Computed values

DFT-LDA gives Cu₃NbTi (space group I4mm, tetragonal) a density of states within about 0.2 eV of the Fermi energy of 0.666 states/eV per atom and a maximum local spin moment of 0.000 μ_B.
r2SCAN meta-GGA predicts that Nb₃HfO₈ (space group Pmmm, orthorhombic) (+0.8% (001) biaxial strain) has a unit-cell edge length a of 3.045 angstrom, a b-axis lattice constant of 6.920 angstrom, a length of lattice vector c of 6.913 angstrom, a density ρ of 6.672 g cm⁻³, a mean nearest-neighbour (NN) spacing of 2.041 angstrom and a shortest Hf–neighbor distance in the first coordination shell of 2.066 angstrom.
GGA-PBE predicts that D022 Al₃Ta (space group I4/mmm, tetragonal) has a ΔHf of -0.33 eV per atom. As measured, Al3Ta (I4/mmm) has a formation enthalpy of -95.3 kJ/mol (298 K, Knudsen effusion mass spectrometry).
RPBE gives GeSn₃O₈ (space group P3, trigonal) a computed energy band gap of 1.81 eV.
rSCAN gives HYO₂ (space group Pnma, orthorhombic) a computed energy band gap of 5.38 eV.
Stillinger-Weber (force field) gives an ultrathin sheet of MoWSe₄ (uniaxial ΔL/L0 = +2.25% along the in-plane direction orthogonal to a shortest lattice vector) a strain energy Es of 5.531 meV atom⁻¹ and a uniaxial membrane stress (negative in compression) of 2.491 N/m.
PBE+D3(BJ) gives SnHfP₂I₂ (space group Pm, monoclinic) a shortest P–neighbor distance in the first coordination shell of 2.547 angstrom and a maximum first-shell P–neighbour separation r_max of 2.626 angstrom.
DFT-LDA predicts that MoTaSe₄ (space group P6̄m2, hexagonal) (+2.4% (0001) biaxial strain) has a cell volume per atom of 20.8 Å³ per atom.
GGA-PBEsol predicts that ZnCd₃S₄ (space group Cmmm, orthorhombic) has a cell volume per atom of 19.0 Å³ per atom.
GLLB-SC gives GeO (space group Cmc21) (at 1 GPa) a computed energy band gap of 3.07 eV.
GLLB-SC gives 2H-AlP a computed energy band gap of 3.30 eV. In the lab, AlP (zincblende, F-43m) shows a band gap of 2.45 eV (298 K, indirect).
PBE+D3(BJ) predicts that Al₂SeS (space group R3m, rhombohedral) (remark: without LO-TO splitting) has a highest phonon wavenumber at q = 0 (without LO–TO splitting) of 478 1/cm.
r2SCAN meta-GGA gives a sheet of Mo2SSe3 (+0.8% uniaxial strain along a shortest lattice vector) (remark: doubtful) an IP of 5.49 eV.
GFN1-xTB (tight binding) gives 15R-SiC a cell volume per atom of 11.3 Å³ per atom. When SiC (P3m1) is measured, the volume is 10.34 Å³/atom (diffraction).
GGA-PBEsol gives BaSrHfZrO6 (space group R-3m) a computed Eg^dir of 3.360 eV.
r2SCAN meta-GGA predicts that Pb2FeTaO6 (space group Fm-3m) (no spin) has a ΔE relative to the FM-initialized calculation of 1442 meV per Fe atom.
GFN1-xTB (tight binding) gives InP (+2% (001) biaxial strain) a strain energy Es of 5.019 meV atom⁻¹ and a half-trace of the in-plane stress tensor (compression negative) of 1.502 GPa.
GGA-PBE predicts that hexagonal HfB₂ (+3% [0001] uniaxial strain) (remark: without LO-TO splitting) has a highest phonon wavenumber at q = 0 (without LO–TO splitting) of 825 1/cm.
GGA-PBEsol gives Ba3ZrTi2O9 (space group P4mm) a unit-cell edge length a of 4.059 angstrom, a length of lattice vector c of 12.14 angstrom, a density ρ of 6.168 g cm⁻³ and a mean nearest-neighbour (NN) spacing of 2.151 angstrom.
PBE+D3 predicts that Al₂PSb (space group R3m, rhombohedral) (P = 1 GPa) has a minimum optical phonon frequency ω_min at the Γ point (imaginary modes negative) of 70.03 1/cm.
GGA-PBE gives MgSnAs2 (space group R3m) (+0.75% uniaxial strain along [11-20]) a strain energy Es of 0.231 meV atom⁻¹ and a uniaxial tensile stress (negative in compression) of 0.379 GPa.
GGA-PBEsol gives ZnTe (space group F-43m) an orientationally averaged effective hole mass (harmonic average) of 0.185 m₀. As measured, it has a hole mass of 0.65 m_e (zincblende).
DFT-LDA gives yavapaiite-type MoBaP₂O₈ (+2% [001] uniaxial strain) (remark: doubtful) a density of states within about 0.4 eV of the Fermi energy of 0.260 states/eV per atom and a degree of spin polarisation around EF of 89.83 %.
rev-vdW-DF2 gives NbFeTe₄ (space group P2/m, monoclinic) a cell volume per atom of 25.4 Å³ per atom.